PBE+D3(BJ) run on Al2SeS (R3m) finished: electron effective mass m* = 0.49 m0
PBEsol run on Li2PNO2 (Cmc21), +3% biaxial strain in the (010) plane, other dimensions held finished: total energy per atom referenced to zero strain = 10.65 meV/atom, mean in-plane stress σ∥ (positive = tensile) = 6.150 GPa
PBEsol run on Sc5InN6 (P2/m), +2.4% biaxial strain in the (001) plane, other dimensions held finished: average nearest-neighbour interatomic distance = 2.257 Å, shortest N–neighbor distance in the first coordination shell = 2.220 Å, longest N–neighbour distance in the first coordination sphere = 2.362 Å
r²SCAN run on Zn3HgCdS5 (R3m), ε_biax = +1.6% in the (0001) plane, all other strains zero finished: average nearest-neighbour interatomic distance = 2.405 Å, shortest Cd–neighbor distance in the first coordination shell = 2.518 Å, longest Cd–neighbour distance in the first coordination sphere = 2.538 Å
PET-OMAD-S (machine-learned potential) run on CdPbTe2 (P3m1) finished: c11 = 38.00 GPa, c12 = 21.02 GPa, c13 = 22.61 GPa, c33 = 42.94 GPa, c44 = -13.74 GPa
PBE run on ScInN2 (R-3m), -1.5% uniaxial strain along [0001] (remark: without LO-TO splitting) finished: ω_max(Γ) = 570 1/cm
GW (G0W0@PBEsol) run on KCl (potassium chloride) finished: calculated E_gap = 8.10 eV [measured: band gap = 8.5 eV (NaCl type)]
TPSS run on Nb2LiKO6 (R32) finished: electron effective mass m* = 0.49 m0
rSCAN run on TiS2 (titanium disulfide), ultrathin sheet finished: conduction band minimum below the vacuum level = 5.83 eV
PBE run on MoS2 (molybdenum disulfide), ultrathin sheet, -1.5% uniaxial strain along the shortest lattice vector finished: valence band maximum below the vacuum level = 5.94 eV
PET-MAD-S 1.6 (machine-learned potential) run on Ru2TaTi (P4/mmm) finished: volume per atom = 15.3 Å³/atom
HSE06@PBE run on Zn3HgS4 (P3m1), shear strain of +3.38% between the [1-100] and [11-20] directions finished: calculated smallest direct gap = 1.674 eV
PBEsol run on VGaC2 (P63mc) finished: calculated E_gap = 0.37 eV
r²SCAN run on InScO3 (P63/mmc) finished: volume per atom = 12.8 Å³/atom
PBE run on wurtzite ZnSe (P63mc), -1.5% biaxial strain in the (0001) plane finished: volume per atom = 23.1 Å³/atom [measured: unstrained ZnSe (P63mc): volume = 22.39 Å³/atom (diffraction)]
PET-OMat-S (machine-learned potential) run on CdHgSb (F-43m) finished: min. optical phonon freq. at Γ (imag. as negative) = 64.04 1/cm
PBE+U run on NaCu3O2 (R-3m) finished: volume per atom = 15.6 Å³/atom
HSE06@PBE run on ZnPbSeTe (R3m) finished: calculated smallest direct gap = 1.933 eV
RPBE run on PdCo2Fe3 (P4/mmm) finished: N(E) within ~0.2 eV of EF = 0.642 states/eV per atom, spin polarization near the Fermi level = -56.21 %, max. atomic spin moment ms = 2.939 μ_B
PBE+D3(BJ) run on WSTe (R3m), under 4 GPa finished: calculated E_gap = 0.36 eV
r²SCAN run on Sn2InAg (P-6m2), uniaxially strained by -1% along [11-20] finished: N(E) within ~0.2 eV of EF = 0.427 states/eV per atom, total energy per atom referenced to zero strain = 0.787 meV/atom, uniaxial stress (tension positive) = -0.076 GPa
LDA+U run on CrRb3H6 (I4/mmm) finished: net magnetic moment μ = 0.30 Bohr magnetons per atom
PBE+D3(BJ) run on SnMo3S8 (Imm2) finished: ΔEf = -0.67 eV atom⁻¹
LDA run on CoPt3Si4 (Pm), +1.5% shear strain between [010] and [001] finished: calculated E_gap = 0.00 eV
r²SCAN run on Pb4S2SeTe (Pm) finished: directional harmonic mean hole mass ⟨1/mh*⟩⁻¹ = 0.212 m0
RPBE run on TiTaCV (R3m) finished: calculated E_gap = 0.00 eV
MACE-MPA-0 (machine-learned potential) run on Al2Ga2Sr (Imm2) finished: volume per atom = 21.7 Å³/atom
MACE-MPA-0 (machine-learned potential) run on Zn2HgMgO4 (P3m1) finished: bulk modulus B = 103 GPa
LDA run on MnS (manganese sulfide) (R-3m), ε_biax = -3.6% in the (0001) plane, all other strains zero finished: max. atomic spin moment ms = 4.218 μ_B [measured: unstrained MnS (α, Fm-3m): ordered moment = 5 μB (for Mn, 4.2 K)]
PBE run on Sn3SiO8 (R-3), +3% biaxial strain in the (10-10) plane finished: mean in-plane stress σ∥ (positive = tensile) = 9.921 GPa
PBEsol run on HgCuAuI4 (P222) finished: min. optical phonon freq. at Γ (imag. as negative) = 10.41 1/cm
HSE03 run on MoWS4, ultrathin sheet finished: conduction band minimum below the vacuum level = 3.91 eV